Simulation summary

1. GeZrO₃ (space group I4/m), under 1 GPa pressure: LDA (remark: doubtful) hole mass (harmonic mean over directions) 1.679 m_e
2. Y2HfZrO7 (space group Cm): r²SCAN (remark: doubtful) hole mass (harmonic mean over directions) 2.173 m_e
3. Cu2CdTiS4 (space group I-42m), -2.25% biaxial strain in the (110) plane: r²SCAN (remark: without LO-TO splitting) top optical phonon 422 cm⁻¹
4. TiMoS₃Te (space group P3m1): LDA theoretical band gap 0.00 eV
5. HfNbVWO₈ (space group Pmmm): GGA-PBEsol density 7.716 g/cm³, mean distance to the nearest neighbour 1.986 Å, lattice constant a 2.985 Å, lattice constant b 6.750 Å, lattice constant c 6.774 Å, mean distance from the W site to its 6 nearest neighbours 1.970 Å
6. barium strontium zirconium oxide (BaSrZr₂O₆) (space group Pmm2): PBEsol0 theoretical band gap 5.50 eV
7. SbNbTe₄ (space group Cmmm): GGA-PBEsol energy of formation 0.02 eV per atom
8. indium gallium nitride (In₅Ga₃N₈) (space group P4̄), -0.5% isotropic strain within the (001) plane: GGA-PBE volume 14.3 Å³ per atom
9. hafnium zirconium oxide (Hf₃ZrO₈) (space group Amm2): LDA theoretical band gap 4.30 eV
10. HgMnSSe (space group P3m1): MACE-MPA-0 (machine-learned potential) (remark: not the ground state) elastic constant C44 9.07 GPa, Poisson's ratio (Hill average) 0.389, longitudinal speed of sound in a polycrystal 3.175 km/s, transverse speed of sound in a polycrystal 1.352 km/s, elastic Debye temperature 152.2 K
11. copper oxide (CuO) (space group F4̄3m): GGA-PBE elastic constant C44 33.67 GPa
12. Ga2NP (space group P3m1): PET-OMAD-S (machine-learned potential) volume 15.5 Å³ per atom
13. potassium tin bromide (K₂SnBr₆) (space group P2₁/c), -1.5% isotropic strain within the (001) plane: r²SCAN lattice constant a 7.346 Å, lattice constant b 7.583 Å, lattice constant c 12.94 Å, density 3.760 g/cm³, mean distance to the nearest neighbour 2.785 Å, shortest distance from Sn to its first shell of neighbours 2.626 Å [experimental value: K2SnBr6 (P21/c): a = 7.435, b = 7.437 Å (single crystal, single-crystal X-ray diffraction, on the paper's own axes); unstrained K2SnBr6 (phase not stated): density 3.783 g/cm³]
14. willemite-II Si₃N₄ (space group I4̄3d): GGA-PBEsol lowest optical phonon at the zone centre (negative if imaginary) 272.6 cm⁻¹, mean electronic relative permittivity 4.743, long-wavelength refractive index (mean over directions) 2.178, birefringence (extraordinary less ordinary index) 0.000 [experimental value: Si3N4 (amorphous): electronic permittivity 4.2, refractive index 2.06 (at 436 nm)]
15. Sn₂SSe (space group Cm): rev-vdW-DF2 energy of formation -0.53 eV per atom
16. Ba₂GeO₄ (space group Pnma), under 6 GPa pressure: PET-OMat-S (machine-learned potential) volume 16.3 Å³ per atom